First-principles data

According to PBE, rock-salt BaS [Fm-3m] has an average volume per atom of 33.5 Å^3/atom. Measurements on BaS (Fm-3m) find a volume of 32.58 Å³/atom (diffraction).

According to r2SCAN, SnGeSi4 [Imm2, No. 44] has an average volume per atom of 22.6 Å^3/atom.